Simulation summary

Compound & Symmetry & System & Method & Calculated smallest direct gap [eV] & experimental value \\
\hline
HfZr2TiO8 & Pm & +3% biaxial strain in the (001) plane & LDA & 3.444 & - \\
MgInAlO₄ (magnesium indium aluminum oxide) & R3m & - & evGW@r2SCAN & 5.598 & - \\
AgCuIn₂S₂Te₂ & C2 & - & HISS & 1.413 & - \\
VAsO₅ & P4/nmm & - & BEEF-vdW & 1.914 & - \\
ordered Al₀.₂₅Ga₀.₇₅P₀.₅Sb₀.₅ & C2 & -3% biaxial strain in the (100) plane & SCAN+rVV10 & 1.425 & - \\
CaBe₂As₂ (calcium beryllium arsenide) & P3̄m1 & - & TASK & 2.454 & - \\
ordered In₀.₂₅Al₀.₇₅P & Amm2 & at 6 GPa & HSE06 & 2.054 & - \\
MoTe₂ (molybdenum telluride) & P6̄m2 & +3% biaxial strain in the (0001) plane & RS-DDH & 1.163 & MoTe2 (P63/mmc): smallest direct gap 1.06 eV (roughly, as the A exciton's energy, at an unstated temperature, by spectroscopic ellipsometry, on exfoliated multilayer flakes) \\
ordered Mg₀.₂₅Cd₀.₇₅S₀.₂₅Te₀.₇₅ & Pm & - & HSE06 & 1.329 & - \\
ordered In₀.₄Ga₀.₂Al₀.₄P & I4̄m2 & - & GW (G0W0 from HSE06) & 2.382 & - \\
GaB2N2P & I-4m2 & at 3 GPa & r2SCAN & 1.191 & - \\
Cd₂ZnO₃ (cadmium zinc oxide) & Cc & - & HSE06 & 1.276 & - \\